Task: estimate the r2SCAN+U result for MgFeGeO4 [Imma, orthorhombic] (remark: without LO-TO splitting).
Answer: top optical phonon 749 cm-1

Q: What does r²SCAN give for paratellurite (TeO2)?
A: The strongest Raman line is 642 cm-1, the strongest Raman line percent of area is 29, the strongest Raman line efficiency is 1300 ×10⁻⁹ per cm per sr, the total Raman efficiency is 4700 ×10⁻⁹ per cm per sr and the mean electronic permittivity is 5.01.
Experiment gives TeO2 (P41212) an electronic permittivity of 5.38 (alpha, tetragonal paratellurite, single crystal, along c, 300 K, FT-IR reflectance).

Task: estimate the r2SCAN with spin–orbit coupling result for conduction electrons in CrP2 [C2/m, monoclinic] (remark: The undoped crystal's own electrons and holes change the coefficient by 10 μV/K or more up to 10²¹ per cm³ at 300 K, up to 10²¹ at 600 K and up to 10²¹ at 900 K, and the second set's often at heavier doping and lower temperature too. Those values, of which some even have their sign reversed, hang on the overlap, and on giving electrons and holes the same relaxation time. r2SCAN can close a real gap. HSE06 gives these bands no gap).
Answer: Seebeck coefficient at 300 K (doping 1e+18 per cm³) 11 μV/K, Seebeck coefficient at 300 K (doping 1e+19 per cm³) 11 μV/K, Seebeck coefficient at 300 K (doping 1e+20 per cm³) 11 μV/K and Seebeck coefficient at 300 K (doping 1e+21 per cm³) 12 μV/K

Task: estimate the r²SCAN result for Mg3ZnO4 [Pmmm, orthorhombic].
Answer: vibrational free energy (50 K) 68 meV/atom, vibrational free energy (100 K) 68 meV/atom, vibrational free energy (200 K) 62 meV/atom, vibrational free energy (298 K) 49 meV/atom, vibrational free energy (600 K) -26 meV/atom and vibrational free energy (1000 K) -181 meV/atom

Task: estimate the r2SCAN+rVV10 result for cinnabar-type HgSe (at a temperature of 300 K).
Answer: frequency below which heat is carried in 100 nm grains (50%) 25 cm-1 and frequency below which heat is carried in 100 nm grains (90%) 92 cm-1

Q: What does r2SCAN+rVV10 give for Bi2Sb2Te3 [R-3m, rhombohedral]?
A: The states at Fermi level with spin-orbit coupling is 0.05 per eV per atom.

Task: estimate the HSE06 result for Ba2SrSn2O7 [I4/mmm, tetragonal].
Answer: electronic permittivity 3.79, refractive index 1.95, birefringence 0.010, reflectance below the gap 0.103 and electronic polarisability 20.8 Å³ per formula unit

Task: estimate the r²SCAN result for ferroelectric orthorhombic HfO2.
Answer: static permittivity 21.7
As measured, HfO2 (orthorhombic ferroelectric, Pca21) has a static permittivity of 30 (approximate value, polycrystalline film).

Task: estimate the r2SCAN with spin–orbit coupling result for free holes in K2Se2 [P-62m, hexagonal] (remark: The undoped crystal's own electrons and holes change the coefficient by 10 μV/K or more up to 10¹⁹ per cm³ at 900 K, and the second set's often at heavier doping and lower temperature too. Those values, of which some even have their sign reversed, hang on the gap, and on giving electrons and holes the same relaxation time. r2SCAN usually makes a gap too narrow. HSE06 gives these bands a gap of 1.54 eV).
Answer: Seebeck coefficient at 300 K (doping 1e+18 per cm³) 564 μV/K, Seebeck coefficient at 300 K (doping 1e+19 per cm³) 366 μV/K, Seebeck coefficient at 300 K (doping 1e+20 per cm³) 181 μV/K and Seebeck coefficient at 300 K (doping 1e+21 per cm³) 60 μV/K

Q: What does r2SCAN+rVV10 give for HfW2O8 [P-3m1] (remark: has imaginary modes)?
A: The most imaginary phonon frequency is -20 cm-1 and the highest phonon frequency is 1059 cm-1.

Q: What does r²SCAN give for AcTiAsO2 [Cmcm, orthorhombic] (at a temperature of 300 K) (remark: metallic, and in good metals electrons carry most of the heat; the lattice part leaves out scattering by electrons, so may be too high)?
A: The lattice thermal conductivity is 3.7 W/(m K), the isotopically pure lattice thermal conductivity is 3.7 W/(m K), the lattice thermal conductivity in 100 nm grains is 2.7 W/(m K), the lattice thermal diffusivity is 1.8 mm²/s, the isochoric heat capacity is 2.13 MJ/(m³ K) and the heat capacity weighted anharmonic linewidth percent of frequency is 2.9.

Task: estimate the r²SCAN result for TiRuO4 [Cmmm].
Answer: energy of formation -2.20 eV/atom

Q: What does HSE06 with spin–orbit coupling give for conduction electrons in SrSeO3 [Pnma, orthorhombic]?
A: The Seebeck coefficient at 300 K (doping 1e+18 per cm³) is -713 μV/K, the Seebeck coefficient at 300 K (doping 1e+19 per cm³) is -515 μV/K, the Seebeck coefficient at 300 K (doping 1e+20 per cm³) is -317 μV/K and the Seebeck coefficient at 300 K (doping 1e+21 per cm³) is -118 μV/K.

Task: estimate the r²SCAN result for ZnRuTeO6 [P42nm] (at 600 K).
Answer: lattice thermal conductivity 7.7 W/(m K), isotopically pure lattice thermal conductivity 7.8 W/(m K), lattice thermal conductivity in 100 nm grains 5.6 W/(m K), lattice thermal diffusivity 2.2 mm²/s, isochoric heat capacity 3.49 MJ/(m³ K) and heat capacity weighted anharmonic linewidth percent of frequency 2.4

Task: estimate the r2SCAN with spin–orbit coupling result for Sn2SeS [Pmn21, orthorhombic] (remark: The undoped crystal's own electrons and holes change the coefficient by 10 μV/K or more up to 10¹⁸ per cm³ at 900 K, and the second set's often at heavier doping and lower temperature too. Those values hang on the gap, and on giving electrons and holes the same relaxation time. r2SCAN usually makes a gap too narrow. HSE06 gives these bands a gap of 1.01 eV).
Answer: undoped Seebeck coefficient (600 K) -196 μV/K and undoped Seebeck coefficient (900 K) -174 μV/K

Task: estimate the r2SCAN+U result for high-temperature clinopyroxene LiCrSi2O6.
Answer: energy of formation -2.85 eV/atom